crystal; space group; functional; V/N [A^3/atom]; expt.
Cu₂PtSiSe₄; I-42m, tetragonal; DFT-HSE06; 21; -
GaNbO₂; P-6m2, hexagonal; DFT-r2SCAN; 12; -
TiSnO₄; Pmma, orthorhombic; r2SCAN+U; 13; -
La₃YSe₆; R-3, rhombohedral; DFT-r2SCAN; 33; -
Zr₂MoRe₂Os; Cmcm, orthorhombic; DFT-r2SCAN; 17; -
Cs₂MgCl₄; I4/mmm, tetragonal; r2SCAN+rVV10; 31; Cs2MgCl4 (Pnma): volume = 34.72 Å³/atom (diffraction)
Ni₄Al₃Si; P2₁, monoclinic; DFT-r2SCAN; 12; -
V₂SiO₄; Pnma, orthorhombic; r2SCAN+U; 11; -
RbSbTe₂; I-4m2, tetragonal; r2SCAN+rVV10; 38; -
Cd₁₆Be₃SnS₂₀; I-4, tetragonal; r2SCANh; 24; -
Ni15CrSi8O32; C2/m; r2SCAN+U; 9; -
K₂SrCu₂Ge₂Se₆; C2, monoclinic; r2SCAN+rVV10; 28; -
Mg₃Ga₂Te₄O₁₈; P321, trigonal; DFT-r2SCAN; 11; -
Ba₁₅PbCu₈W₈O₄₈; Pm, monoclinic; r2SCAN+U; 13; -
CaZrN₂; I4₁/amd, tetragonal; DFT-r2SCAN; 13; -
Rb₄Sr₄BiV₃O₁₆; P-1, triclinic; DFT-r2SCAN; 17; -
NbMnCo₂; P4/mmm, tetragonal; DFT-r2SCAN; 13; -
Ti₂O₃; Cmcm, orthorhombic; r2SCAN+U; 11; Ti2O3 (R-3c): volume = 10.53 Å³/atom (diffraction)
V₂O₅; P-3m1, trigonal; DFT-r2SCAN; 19; V2O5 (Pmmn): volume = 12.80 Å³/atom (292 K, diffraction)
Ba₂Sb₂O₅; Pnma, orthorhombic; DFT-r2SCAN; 21; -
CsLaNb₂O₇; Pmc2₁, orthorhombic; DFT-r2SCAN; 16; CsLaNb2O7 (P4/mmm): volume = 15.49 Å³/atom (296 K, diffraction)
Fe3NiAl4; Pmma; DFT-r2SCAN; 12; -
In2SiB6O12; R-3; DFT-r2SCAN; 11; -
Mg7Ge9O24; P1; DFT-r2SCAN; 12; -